DFT results

We ran HSE06+D3 on orthorhombic C7H9N (Fdd2, no. 43) (at 1 GPa) and found that its cell volume per atom is 8 A^3/atom. In the lab, C7H9N (Fdd2) at ambient pressure shows a volume of 9.48 Å³/atom (120 K, diffraction).

We ran SOGGA on Mn2Co3Zn (P-3m1) and found that its cell volume per atom is 11 A^3/atom.

We ran DFT (r2SCAN) on tetragonal MoNb7 (P4/mmm, no. 123) and found that its cell volume per atom is 18 A^3/atom.

When cubic KN2Ta (Fd-3m, no. 227) is calculated with DFT-PBEsol, the cell volume per atom is 22 A^3/atom.

When monoclinic Bi2Cu2O7 (C2/m, no. 12) is calculated with DFT (r2SCAN), the cell volume per atom is 15 A^3/atom.

When tetragonal trilithium phosphate (I-42m, no. 121) is calculated with r²SCANh, the cell volume per atom is 9 A^3/atom. Experiment gives Li3PO4 (Pnma) a volume of 9.83 Å³/atom (diffraction).

We ran DFT (r2SCAN) on monoclinic AgCo8NiPt2 (P2/m, no. 10) (+1% strain applied along the [010] axis) and found that its cell volume per atom is 12 A^3/atom.

When trigonal PbSe3SnZn (P3m1, no. 156) is calculated with hybrid DFT (HSE06), the cell volume per atom is 33 A^3/atom.

When hexagonal Mg3N3P (P63/mmc, no. 194) is calculated with CAM-B3LYP, the cell volume per atom is 13 A^3/atom.

When orthorhombic silicon disulfide (-3% biaxial strain parallel to (010)) is calculated with SevenNet-0+D3(BJ) (machine-learned potential), the cell volume per atom is 23 A^3/atom. Experiment gives unstrained SiS2 (Ibam) a volume of 24.96 Å³/atom (diffraction).

We ran MACE-MPA-0 (machine-learned potential) on tetragonal BiSc4SeTe2 (I4/mmm, no. 139) and found that its cell volume per atom is 25 A^3/atom.

We ran rev-vdW-DF2 on hexagonal MoReS4 (P-6m2, no. 187) and found that its cell volume per atom is 18 A^3/atom.

We ran DFT (r2SCAN) on cubic AlZn7 (Fm-3m, no. 225) and found that its cell volume per atom is 15 A^3/atom.

When rhombohedral H6RhY (R-3m, no. 166) is calculated with hybrid DFT (HSE06), the cell volume per atom is 8 A^3/atom.

When trigonal F6GeLiRb (P312, no. 149) is calculated with DFT-PBEsol, the cell volume per atom is 15 A^3/atom.

When C4Br4S3 (P-1) is calculated with HSE06+D3(BJ), the cell volume per atom is 23 A^3/atom.

We ran DFT (r2SCAN) on orthorhombic Bi2Ta (Pnma, no. 62) and found that its cell volume per atom is 25 A^3/atom.

When trigonal sodium fluorotitanate (P-31m, no. 162) is calculated with PET-MAD-S 1.6 (machine-learned potential), the cell volume per atom is 13 A^3/atom. Measurements on Na2TiF6 (P-3m1) find a volume of 13.93 Å³/atom (diffraction).

When paramelaconite (Cu4O3) (+1.5% strain applied along the [100] axis) is calculated with MACE-MPA-0 (machine-learned potential), the cell volume per atom is 12 A^3/atom. As measured, unstrained Cu4O3 (I41/amd) has a volume of 12.09 Å³/atom (diffraction).

When triclinic ordered Na0.25Li0.75O (P-1, no. 2) (P-1 ordered phase, 44% dissimilar pairs) is calculated with DFT-PBEsol (remark: doubtful: the cells may differ in a second way, such as a distortion that only some of them made, so their differences needn't come from the stated change), the cell volume per atom is 10 A^3/atom.

When monoclinic NbO10SbTa2 (Cm, no. 8) is calculated with DFT-PBEsol, the cell volume per atom is 14 A^3/atom.

When monoclinic B2PbSnTi4 (P2/m, no. 10) is calculated with DFT (LDA), the cell volume per atom is 15 A^3/atom.

We ran DFT-PBEsol on tetragonal AlGeMn2 (P4/mmm, no. 123) and found that its cell volume per atom is 12 A^3/atom.

We ran DFT-PBEsol on cubic GeLiPdSc (F-43m, no. 216) and found that its cell volume per atom is 15 A^3/atom.

We ran hybrid DFT (HSE06) on cubic Ag3FO4S (P-43m, no. 215) (-2.4% biaxial strain parallel to (001)) and found that its cell volume per atom is 14 A^3/atom.

We ran PET-OMat-S (machine-learned potential) on monoclinic Ag2CdSe2SnTe2 (C2, no. 5) and found that its cell volume per atom is 32 A^3/atom.

We ran DFT (LDA) on tetragonal FeGa4Sc2Sn2 (I4/mmm, no. 139) (+0.75% biaxial strain parallel to (001)) and found that its cell volume per atom is 18 A^3/atom.

We ran DFT (r2SCAN) on cubic PuTl3 (Pm-3m, no. 221) (+1.5% biaxial strain parallel to (111)) and found that its cell volume per atom is 28 A^3/atom.

When monoclinic AuCuMg3Y2 (C2, no. 5) (Amm2 site ordering) is calculated with DFT (r2SCAN), the cell volume per atom is 23 A^3/atom.

When cubic Mg2NY6 (Fm-3m, no. 225) (-0.8% biaxial strain parallel to (001)) is calculated with PBEsol+D3(BJ), the cell volume per atom is 24 A^3/atom.

When InSeBr (P3m1) is calculated with vdW-DF3-opt2, the cell volume per atom is 28 A^3/atom.

When Y4SeTe5 (C2/m) is calculated with hybrid DFT (HSE06), the cell volume per atom is 34 A^3/atom.